Calculated properties

Formula & Space group & System & Theory & Result & experimental value \\
\hline
trigonal Pa$_2$CN$_2$ & No. 164 & - & r2SCAN, harmonic & lowest Γ-point optical phonon frequency (r2SCAN, negative if imaginary) 105 cm^-1; ω$_{max}$(Γ) (r2SCAN, no LO-TO splitting) 572 cm^-1; DFT (r2SCAN) frequency of the lowest-lying period-doubling lattice mode (imaginary taken as negative) 61 cm^-1; wavenumber of the largest imaginary mode at the r²SCAN level (written as negative, 0 if absent) -43 cm^-1; maximum phonon frequency (r2SCAN) 649 cm^-1 & - \\
monoclinic ZnBeGe$_2$N$_4$ & No. 7 & element: Ge & r2SCAN+rVV10, harmonic & lowest Γ-point optical phonon frequency (r2SCAN, negative if imaginary) 142 cm^-1; ω$_{max}$(Γ) (r2SCAN, no LO-TO splitting) 815 cm^-1; DFT (r2SCAN) frequency of the lowest-lying period-doubling lattice mode (imaginary taken as negative) 110 cm^-1; wavenumber of the largest imaginary mode at the r²SCAN level (written as negative, 0 if absent) 0 cm^-1; maximum phonon frequency (r2SCAN) 880 cm^-1; r²SCAN mean phonon frequency 478 cm^-1 & - \\
Ca2ScSbO6 & R3 & - & r2SCAN, harmonic & lowest Γ-point optical phonon frequency (r2SCAN, negative if imaginary) 114 cm^-1; ω$_{max}$(Γ) (r2SCAN, no LO-TO splitting) 766 cm^-1; DFT (r2SCAN) frequency of the lowest-lying period-doubling lattice mode (imaginary taken as negative) 91 cm^-1; wavenumber of the largest imaginary mode at the r²SCAN level (written as negative, 0 if absent) 0 cm^-1; maximum phonon frequency (r2SCAN) 768 cm^-1; r²SCAN mean phonon frequency 347 cm^-1 & - \\
NaYCu2O4 & P4/mmm & - & r2SCAN, harmonic & lowest Γ-point optical phonon frequency (r2SCAN, negative if imaginary) 122 cm^-1; ω$_{max}$(Γ) (r2SCAN, no LO-TO splitting) 604 cm^-1; DFT (r2SCAN) frequency of the lowest-lying period-doubling lattice mode (imaginary taken as negative) 38 cm^-1; wavenumber of the largest imaginary mode at the r²SCAN level (written as negative, 0 if absent) 0 cm^-1; maximum phonon frequency (r2SCAN) 621 cm^-1; r²SCAN mean phonon frequency 294 cm^-1 & - \\
willemite-II silicon nitride & No. 220 & - & r2SCAN, harmonic & lowest Γ-point optical phonon frequency (r2SCAN, negative if imaginary) 291 cm^-1; ω$_{max}$(Γ) (r2SCAN, no LO-TO splitting) 943 cm^-1; DFT (r2SCAN) frequency of the lowest-lying period-doubling lattice mode (imaginary taken as negative) 185 cm^-1; wavenumber of the largest imaginary mode at the r²SCAN level (written as negative, 0 if absent) 0 cm^-1; maximum phonon frequency (r2SCAN) 1102 cm^-1; r²SCAN mean phonon frequency 622 cm^-1 & Si3N4 (P63/m): highest zone-centre phonon = 1047 cm⁻¹ (Raman) \\
Ac3AlN & Pm-3m & - & r2SCAN, harmonic & lowest Γ-point optical phonon frequency (r2SCAN, negative if imaginary) 58 cm^-1; ω$_{max}$(Γ) (r2SCAN, no LO-TO splitting) 268 cm^-1; DFT (r2SCAN) frequency of the lowest-lying period-doubling lattice mode (imaginary taken as negative) -9 cm^-1; wavenumber of the largest imaginary mode at the r²SCAN level (written as negative, 0 if absent) -9 cm^-1; maximum phonon frequency (r2SCAN) 346 cm^-1; ω$_{tilt}$ of the octahedra in r2SCAN (< 0 if imaginary) -8 cm^-1 & - \\
Ge3Br4Cl2 & P-1 & - & r2SCAN+rVV10, harmonic & lowest Γ-point optical phonon frequency (r2SCAN, negative if imaginary) 30 cm^-1; ω$_{max}$(Γ) (r2SCAN, no LO-TO splitting) 253 cm^-1; DFT (r2SCAN) frequency of the lowest-lying period-doubling lattice mode (imaginary taken as negative) -30 cm^-1; wavenumber of the largest imaginary mode at the r²SCAN level (written as negative, 0 if absent) -30 cm^-1; maximum phonon frequency (r2SCAN) 277 cm^-1 & - \\
cubic potassium thioantimonate & No. 217 & - & r2SCAN+rVV10, harmonic & lowest Γ-point optical phonon frequency (r2SCAN, negative if imaginary) 70 cm^-1; ω$_{max}$(Γ) (r2SCAN, no LO-TO splitting) 357 cm^-1; DFT (r2SCAN) frequency of the lowest-lying period-doubling lattice mode (imaginary taken as negative) -39 cm^-1; wavenumber of the largest imaginary mode at the r²SCAN level (written as negative, 0 if absent) -39 cm^-1; maximum phonon frequency (r2SCAN) 378 cm^-1 & K3SbS4 (Cmc21): highest zone-centre phonon = 390 cm⁻¹ (powder, Raman) \\
tetragonal Li$_6$TlGe & No. 123 & at: M & r2SCAN, harmonic & lowest Γ-point optical phonon frequency (r2SCAN, negative if imaginary) 66 cm^-1; ω$_{max}$(Γ) (r2SCAN, no LO-TO splitting) 416 cm^-1; DFT (r2SCAN) frequency of the lowest-lying period-doubling lattice mode (imaginary taken as negative) 14 cm^-1; wavenumber of the largest imaginary mode at the r²SCAN level (written as negative, 0 if absent) 0 cm^-1; maximum phonon frequency (r2SCAN) 431 cm^-1; r²SCAN mean phonon frequency 240 cm^-1 & - \\
perovskite HoTiO$_3$ & - & element: O & r2SCAN, harmonic & lowest Γ-point optical phonon frequency (r2SCAN, negative if imaginary) 83 cm^-1; ω$_{max}$(Γ) (r2SCAN, no LO-TO splitting) 588 cm^-1; DFT (r2SCAN) frequency of the lowest-lying period-doubling lattice mode (imaginary taken as negative) 65 cm^-1; wavenumber of the largest imaginary mode at the r²SCAN level (written as negative, 0 if absent) 0 cm^-1; maximum phonon frequency (r2SCAN) 590 cm^-1; r²SCAN mean phonon frequency 329 cm^-1 & - \\
tetragonal CaCu$_2$P$_2$ & No. 139 & - & r2SCAN, harmonic & lowest Γ-point optical phonon frequency (r2SCAN, negative if imaginary) -65 cm^-1; ω$_{max}$(Γ) (r2SCAN, no LO-TO splitting) 369 cm^-1; DFT (r2SCAN) frequency of the lowest-lying period-doubling lattice mode (imaginary taken as negative) 24 cm^-1; wavenumber of the largest imaginary mode at the r²SCAN level (written as negative, 0 if absent) -65 cm^-1; maximum phonon frequency (r2SCAN) 369 cm^-1 & - \\
fluorite-type copper dialuminide & No. 225 & - & r2SCAN, harmonic & lowest Γ-point optical phonon frequency (r2SCAN, negative if imaginary) 269 cm^-1; ω$_{max}$(Γ) (r2SCAN, no LO-TO splitting) 291 cm^-1; DFT (r2SCAN) frequency of the lowest-lying period-doubling lattice mode (imaginary taken as negative) 113 cm^-1; wavenumber of the largest imaginary mode at the r²SCAN level (written as negative, 0 if absent) 0 cm^-1; maximum phonon frequency (r2SCAN) 333 cm^-1; r²SCAN mean phonon frequency 232 cm^-1 & - \\
CsRb2Ag3Bi2 & R3m & element: Rb & r2SCAN, harmonic & lowest Γ-point optical phonon frequency (r2SCAN, negative if imaginary) 23 cm^-1; ω$_{max}$(Γ) (r2SCAN, no LO-TO splitting) 169 cm^-1; DFT (r2SCAN) frequency of the lowest-lying period-doubling lattice mode (imaginary taken as negative) 14 cm^-1; wavenumber of the largest imaginary mode at the r²SCAN level (written as negative, 0 if absent) 0 cm^-1; maximum phonon frequency (r2SCAN) 173 cm^-1; r²SCAN mean phonon frequency 66 cm^-1 & - \\
rhombohedral TlIBr$_2$ & No. 166 & element: Tl & r2SCAN+rVV10, harmonic & lowest Γ-point optical phonon frequency (r2SCAN, negative if imaginary) 13 cm^-1; ω$_{max}$(Γ) (r2SCAN, no LO-TO splitting) 166 cm^-1; DFT (r2SCAN) frequency of the lowest-lying period-doubling lattice mode (imaginary taken as negative) 9 cm^-1; wavenumber of the largest imaginary mode at the r²SCAN level (written as negative, 0 if absent) -9 cm^-1; maximum phonon frequency (r2SCAN) 210 cm^-1 & - \\
cubic CaRh$_2$ & No. 227 & - & r2SCAN+rVV10, harmonic & lowest Γ-point optical phonon frequency (r2SCAN, negative if imaginary) 98 cm^-1; ω$_{max}$(Γ) (r2SCAN, no LO-TO splitting) 267 cm^-1; DFT (r2SCAN) frequency of the lowest-lying period-doubling lattice mode (imaginary taken as negative) 70 cm^-1; wavenumber of the largest imaginary mode at the r²SCAN level (written as negative, 0 if absent) 0 cm^-1; maximum phonon frequency (r2SCAN) 267 cm^-1; r²SCAN mean phonon frequency 152 cm^-1 & - \\
tetragonal Li$_{10}$Sc$_3$TeBr$_{17}$ & No. 120 & - & r2SCAN, harmonic & lowest Γ-point optical phonon frequency (r2SCAN, negative if imaginary) 33 cm^-1; ω$_{max}$(Γ) (r2SCAN, no LO-TO splitting) 345 cm^-1; wavenumber of the largest imaginary mode at the r²SCAN level (written as negative, 0 if absent) 0 cm^-1; maximum phonon frequency (r2SCAN) 345 cm^-1; r²SCAN mean phonon frequency 141 cm^-1; r2SCAN first phonon gap ω$_{top}$/ω$_{bottom}$ (no gap = 1) 1 & - \\